Calculations on Hf2O3Te in Pca21 with r2SCAN+rVV10 yield a calculated band gap of 1.3 eV.

With r2SCANh, we obtain for Ca24Sn4O31S in P4mm a calculated band gap of 4.2 eV.

Calculations on Cd2Sb3I in C2/c (start: r²SCAN) with GW (G0W0 from r2SCAN) yield a calculated band gap of 1.4 eV.

With DFT-HSE06, we obtain for CaPbO3 (calcium metaplumbate) in Pnma a calculated band gap of 1.8 eV.

With GW (G0W0 from r2SCAN), we obtain for LiSr2Nd6Al3O16 in P4/mmm (remark: 4f levels left out) a calculated band gap of 4.7 eV.

With HSE06+D3, we obtain for Rb2LiAlAs2 in Pmma a calculated band gap of 0.6 eV.

Calculations on CsY2AgSe4 in Cmcm with DFT-HSE06 yield a calculated band gap of 2.0 eV.

Calculations on KCuZnTiS4 in Ama2 with DFT-HSE06 yield a calculated band gap of 2.9 eV.

Calculations on GeNb3N4 in R-3m with DFT-r2SCAN yield a calculated band gap of 0.0 eV.

Calculations on LaAgTeS in R-3m with DFT-HSE06 yield a calculated band gap of 2.4 eV.

With DFT-HSE06, we obtain for ordered MgSn0.5Si0.5As2 in I-4 a calculated band gap of 1.9 eV.

Calculations on ordered Bi2Te0.5Se2.5 in R-3m with r2SCAN+rVV10 yield a calculated band gap of 0.7 eV.

Calculations on Sr17In2Sn17O36 in Pm with HSE06+D3 yield a calculated band gap of 0.6 eV.

Calculations on RhPtSb2 in Pmma with OFR2 yield a calculated band gap of 0.0 eV.

Calculations on AuGaO2 in R-3m with G0W0 with spin-orbit coupling yield a calculated band gap of 1.1 eV.

Calculations on WBS4 in P21 with r2SCAN+rVV10 yield a calculated band gap of 1.9 eV.

Calculations on Ca7Ga16TeSe16S16 in P2 with r2SCANh yield a calculated band gap of 2.9 eV.

Calculations on Cu3Al5As2Se6 in I213 with DFT-HSE06 yield a calculated band gap of 2.4 eV.

With DFT-HSE06, we obtain for KSr2Si3ON5 in P21/c a calculated band gap of 3.8 eV.

With DFT-HSE06, we obtain for CuBS2 in I-42d a calculated band gap of 2.8 eV. Experimentally, it has a band gap of 3.61 eV (powder, UV-Vis diffuse reflectance).

Calculations on EuMg3(BF4)8 in C2/m with r2SCAN+rVV10 yield a calculated band gap of 1.9 eV.

With DFT-HSE06, we obtain for BeZnGe2As4 in Pc a calculated band gap of 1.1 eV.

Calculations on CaGeOSe2 in P212121 with r2SCAN+rVV10 yield a calculated band gap of 2.8 eV.

Calculations on Cs2Zn3S4 in Ibam with DFT-HSE06 yield a calculated band gap of 4.0 eV.

With DFT-HSE06, we obtain for Mg7RuMo16O56 in P1 a calculated band gap of 1.3 eV.

With DFT-HSE06, we obtain for ilmenite-type sodium metabismuthate a calculated band gap of 2.7 eV. Experiment gives NaBiO3 (R-3) a band gap of 2.62 eV.

With DFT-r2SCAN, we obtain for LiCuZnSiS4 in P-421m a calculated band gap of 2.1 eV.

Calculations on BiW2Se3SBr2Cl in C2 with DFT-HSE06 yield a calculated band gap of 1.8 eV.

With DFT-r2SCAN, we obtain for Ti16IrPt15Ge16 in I-43m a calculated band gap of 0.0 eV.

Calculations on TiTa2C3 in Immm with DFT-HSE06 yield a calculated band gap of 0.0 eV.

With r2SCAN+U, we obtain for V7(BO3)8 in P1 a calculated band gap of 0.3 eV.

With DFT-HSE06, we obtain for PtBe3 in I4/mmm a calculated band gap of 0.0 eV.